Calculated properties

crystal & space group & case & theory & remark & result & experiment \\
\hline
CLa$_{6}$N$_{2}$ & P$\bar{1}$, #2 & (110) slab, 12.4 Å film & DFT (PBEsol) & doubtful: the cells may differ in a second way, such as a distortion that only some of them made, so their differences needn't come from the stated change & work function Φ 2.58 eV & - \\
O$_{6}$UV$_{2}$ & P$\bar{3}$1m, #162 & (11$\bar{2}$0) slab, 7.4 Å film & hybrid DFT (HSE06) & - & maximum local spin moment 1.418 μB & - \\
AuBiPd$_{14}$ & P4/mmm, #123 & - & hybrid DFT (HSE06) & - & DOS within ~0.4 eV of E$_{F}$ 0.934 states/eV per atom & - \\
β-CO$_{2}$Rb & - & (010) slab, 22.6 Å film & DFT (LDA) & doubtful: it includes the strain energy of another functional's geometry & surface energy 1.51 J m-2 & - \\
MnRh$_{3}$Sc$_{2}$ & P$\bar{3}$m1, #164 & (11$\bar{2}$0) slab, 8.8 Å film & DFT (PBEsol) & - & work function Φ 4.17 eV & - \\
C$_{3}$Nb$_{2}$V$_{2}$ & C2/m, #12 & (001) slab, 14.9 Å film & r²SCAN+SOC & - & DOS within ~0.2 eV of E$_{F}$ 0.506 states/eV per atom & - \\
As (arsenic) & C2/m, #12 & - & PET-OMat-S (machine-learned potential) & - & average volume per atom 20.4 A^3/atom & As (R-3m): volume 21.30 Å³/atom (4 K, diffraction) \\
Hf$_{4}$N$_{2}$SZn & P$\bar{6}$m2, #187 & neutral N vacancy, 32-atom cell & hybrid DFT (HSE06) & - & DOS within ~0.4 eV of E$_{F}$ 0.343 states/eV per atom & - \\
As$_{2}$NiSrV & I$\bar{4}$m2, #119 & neutral Ni vacancy, 25-atom cell & PBEsol+DMFT & - & largest paramagnetic-state d-shell local moment at long times 0.999 μB; max. d-shell μ$_{inst}$ 2.129 μB & - \\
WMo2S4Te2 & Cm & sheet, 2 layers & rev-vdW-DF2 & - & calculated band-gap energy 1.19 eV & - \\
CoNi$_{2}$RuSi$_{8}$ & Fmmm, #69 & - & r²SCAN-L & - & DOS within ~0.4 eV of E$_{F}$ 0.300 states/eV per atom & - \\
V4W & R-3m & (0001) surface, 13.0 Å film & r²SCAN+SOC & - & surface energy 3.12 J m-2 & - \\
Cu2Sb-type MnAlGe & P4/nmm & Bi substituting for Ge, 1 in 8 & DFT (PBEsol) & - & DOS within ~0.4 eV of E$_{F}$ 0.562 states/eV per atom; near-E$_{F}$ spin polarization -40.72 %; total spin moment m$_{s}$ of the cell 13.12 μB; maximum local spin moment 1.946 μB & - \\
Sc$_{3}$Se & Cmcm, #63 & - & DFT (PBEsol) & - & DOS within ~0.2 eV of E$_{F}$ 1.027 states/eV per atom & - \\
Au$_{3}$BiSn$_{2}$ & P2$_{1}$/m, #11 & (010) slab, 6.3 Å film & DFT (PBEsol) & doubtful & DOS within ~0.2 eV of E$_{F}$ 0.422 states/eV per atom & - \\
stannite CCdTS & I$\bar{4}$2m, #121 & - & hybrid DFT (HSE06) & doubtful & calculated widest band gap in the vicinity of the Fermi level 1.050 eV & optical gap 1.37 eV \\